Calculated properties

B6N5Sb in R32 was studied in rVV10, where its cell volume per atom equals 12 A^3/atom.
Within MACE-MPA-0 (machine-learned potential), molybdenum phosphide in P6_3/mmc is found to have a cell volume per atom of 18 A^3/atom. As measured, MoP (P-6m2) has a volume of 14.35 Å³/atom (diffraction).
VPtIn in Amm2 was studied in GGA-PBE, where its cell volume per atom equals 17 A^3/atom.
Within PBE+U, EuCu10P4 in C2/m is found to have a cell volume per atom of 14 A^3/atom.
Within GGA-PBEsol, In4Ga3AlN8 in P-4 (+3% equibiaxial strain in (001)) is found to have a cell volume per atom of 13 A^3/atom.
Within MACE-MPA-0 (machine-learned potential), In4GaP5 in Imm2 (uniaxial strain ε = -3.6% along [001]) is found to have a cell volume per atom of 25 A^3/atom.
Within GGA-PBE, YScV2O6 in P-3m1 (spins ferromagnetic) is found to have a cell volume per atom of 12 A^3/atom.
Within r²SCAN, In4HfGeSi2O14 in Cm is found to have a cell volume per atom of 13 A^3/atom.
Within SevenNet-l3i5 (machine-learned potential), cubic zinc selenide is found to have a cell volume per atom of 24 A^3/atom. Experiment gives ZnSe (F-43m) a volume of 22.55 Å³/atom (diffraction).
Within PBEsol+D3(BJ)+SOC, TiHfO4 in F-43m is found to have a cell volume per atom of 27 A^3/atom.
Within r²SCAN, Na4CuPdF8 in P-1 (-1.2% equibiaxial strain in (001)) is found to have a cell volume per atom of 12 A^3/atom.
Within GGA-PBE, La2YLuO6 in P21/c is found to have a cell volume per atom of 15 A^3/atom.
Na4RuPtSb4 in C2/m was studied in BLYP, where its cell volume per atom equals 28 A^3/atom.
Within GGA-PBE, MoSiC2 in P-4m2 (+3% equibiaxial strain in (001)) is found to have a cell volume per atom of 12 A^3/atom.
Within CHGNet 0.3.0 (machine-learned potential), Ca2Pd2Ge in Fdd2 is found to have a cell volume per atom of 22 A^3/atom.
Within PET-OMAD-S (machine-learned potential), Zn3O2S in Imm2 is found to have a cell volume per atom of 14 A^3/atom.